First-principles data

HSE06 run on LaYSb2O8 (space group I-4) finished: computed E_g^dir = 4.46 eV, computed E_g (with SOC) = 4.44 eV, computed direct band gap with SOC = 4.44 eV
HSE06 run on BaCuO2(O2) (space group P-1) finished: computed E_g^dir = 2.70 eV
HSE06 run on CdCo2Br6 (space group C2/m) finished: computed E_g^dir = 3.75 eV
HSE06 run on Rb3Ac2NpS6 (space group C2/m) finished: computed E_g^dir = 2.34 eV
HSE06 run on KCuCdS2 (space group P2/c) finished: computed E_g^dir = 3.52 eV, computed E_g (with SOC) = 3.19 eV
r2SCAN+U run on CrPaTaO6 (space group C2/c) finished: computed E_g^dir = 1.89 eV, computed E_g (with SOC) = 1.80 eV
HSE06 run on Na3Fe(NH3)(CN)5·7H2O (space group P-1) finished: computed E_g^dir = 5.56 eV, computed E_g (with SOC) = 5.50 eV
HSE06 run on CrGe2F6 (space group C2/c) finished: computed E_g^dir = 4.28 eV
r2SCAN run on SrMg2Sn2O7 (space group I4/mmm) finished: computed E_g^dir = 3.29 eV, computed E_g (with SOC) = 2.40 eV
HSE06 run on Fe2VSe4 (space group Cm) finished: computed E_g^dir = 0.78 eV
r2SCAN+rVV10 run on trigonal Se (space group P3121) finished: computed E_g^dir = 1.21 eV; vs experiment: smallest direct gap = 1.95 eV (at an unstated temperature)
HSE06 run on Li2Cu2ZrSe4 (space group C2/m) finished: computed E_g^dir = 0.60 eV, computed E_g (with SOC) = 0.55 eV, computed direct band gap with SOC = 0.55 eV
HSE06 run on MgIn2F4 (space group I4/mmm) finished: computed E_g^dir = 3.43 eV, computed E_g (with SOC) = 3.36 eV
HSE06 run on Na3Ho2ScTe6 (space group C2/m) (remark: 4f levels left out) finished: computed E_g^dir = 2.38 eV, computed E_g (with SOC) = 1.35 eV, computed direct band gap with SOC = 2.08 eV
HSE06 run on HgGa2Se2S2 (space group C2) finished: computed E_g^dir = 2.19 eV, computed E_g (with SOC) = 2.13 eV, computed direct band gap with SOC = 2.13 eV
HSE06 run on Cu(BF4)2 (space group C2/m) finished: computed E_g^dir = 4.65 eV